DFT results

Calculations on KNi4Al2As2 (space group I4/mmm) with DFT-r2SCAN yield an atomic volume of 16.2 Å³ per atom.

As measured, V2O5 (Pmmn) has a formation enthalpy of -373 kcal/mol (298 K). Calculations on V2O5 (space group I41) with DFT-r2SCAN yield an E$_{f}$ of -2.42 eV/atom.

With r2SCAN+rVV10, we obtain for TiRuAs (space group P-62m) a crystallographic density D$_{x}$ of 8.38 g/cc, a ΔE vs. competing phases of 16 meV/atom, an E$_{coh}$ per atom of 5.68 eV/atom and a total density of states (TDOS) at E$_{F}$ of 0.94 per eV per atom.

Calculations on Sr$_{2}$Ag(PO$_{4}$)$_{2}$ (space group C2/m) with DFT-PBEsol yield a bandwidth W of the frontier d manifold of 0.79 eV, a maximum hopping amplitude t$_{max}$ of the frontier d bands of 0.158 eV and an energy spread of the frontier d-orbital levels of 0.00 eV.

With r2SCAN+rVV10, we obtain for K$_{3}$ReO$_{4}$ (space group I$\bar{4}$2m) a shear elastic modulus of 17 GPa and a Young's modulus of elasticity of 45 GPa.

Calculations on NaCu(CN)$_{2}$ (space group P3m1) with DFT-r2SCAN yield an E$_{f}$ of 0.03 eV/atom.

Calculations on CoF$_{3}$ (space group C2/c) (element: Li) with r2SCAN+U yield an average binding energy E$_{b}$ of Li in the voids of the host lattice of 4.83 eV/atom, an average Li intercalation voltage of 4.83 V, a relative volume change on filling with lithium of 5.8 %, a lithium atoms accommodated per host formula unit of 0.5 and an energy of the Li-filled structure relative to competing phases of 38 meV/atom.

Calculations on CsLiBr$_{2}$ (space group P4/nmm) with DFT-HSE06 yield a calculated band-gap energy of 5.30 eV.

Calculations on LiAlSiS4 (space group I222) with HSEsol yield a total magnetic moment per atom of 0.00 μ_B/atom.

Calculations on AcNbO$_{4}$ (space group I4$_{1}$/a) with DD-r2SCANH with spin-orbit coupling yield a lowest direct band-to-band transition energy minus band gap in DD-r2SCANH of 0.10 eV.

Calculations on CsCo$_{2}$F$_{6}$ (space group Fd$\bar{3}$m) with DFT-r2SCAN yield a largest local moment of 2.86 μB, a saturation magnetization of 0.00 T, an abs(P(E$_{F}$)) of 0.0 % and an energy by which FM order is favored over the best competing order of -30 meV per magnetic atom.

With r2SCAN+rVV10, we obtain for AgVO3 (space group I41md) a total magnetic moment per atom of 0.00 μ_B/atom.

With r2SCAN+U, we obtain for MnFeO$_{3}$(OH) (space group Pmn2$_{1}$) an E$_{f}$ of -1.62 eV/atom.

Calculations on Bi4(Te2O10)(IO3)2Cl2 (space group Cc) with DFT-r2SCAN yield an E$_{f}$ of -0.99 eV/atom.

With DFT-r2SCAN, we obtain for La$_{3}$NS$_{3}$ (space group Pnma) a r2SCAN high-frequency relative permittivity of 6.40.

Calculations on Pd$_{6}$AlGe$_{2}$ (space group P$\bar{6}$2m) with DFT-PBE yield a total magnetic moment per atom of 0.00 μ_B/atom.

With DFT-r2SCAN, we obtain for Y6FeSb2 (space group P-62m) an E$_{f}$ of -0.63 eV/atom.

With r2SCAN+U, we obtain for Co$_{3}$Mn$_{5}$O$_{12}$ (space group R3) an atomic volume of 9.9 Å³ per atom.

When ScF3 (Pm-3m) is measured, the volume is 16.15 Å³/atom (300 K, diffraction). Calculations on ScF$_{3}$ (space group I$\bar{4}$) with DFT-r2SCAN yield an atomic volume of 10.2 Å³ per atom.

Calculations on La$_{2}$Pt$_{2}$Bi (space group P4/mbm) with DFT-r2SCAN yield a crystallographic density D$_{x}$ of 11.41 g/cc, an E$_{coh}$ per atom of 5.49 eV/atom and a total density of states (TDOS) at E$_{F}$ of 0.515 per eV per atom.

With DFT-PBE, we obtain for Sm$_{2}$CrN$_{3}$ (space group Immm) (spin polarization neglected) an E$_{f}$ of -1.10 eV/atom.

Calculations on B2O2S (space group R3) with DFT-PBE yield an E$_{f}$ of -1.68 eV/atom.

Calculations on AcMnGe (space group P4/nmm) with DFT-r2SCAN yield a total magnetic moment per atom of 0.00 μ_B/atom.

Calculations on BaAgSeF (space group P4/nmm) with r2SCAN+rVV10 yield a crystallographic density D$_{x}$ of 6.48 g/cc, a ΔE vs. competing phases of -64 meV/atom and an E$_{coh}$ per atom of 4.55 eV/atom.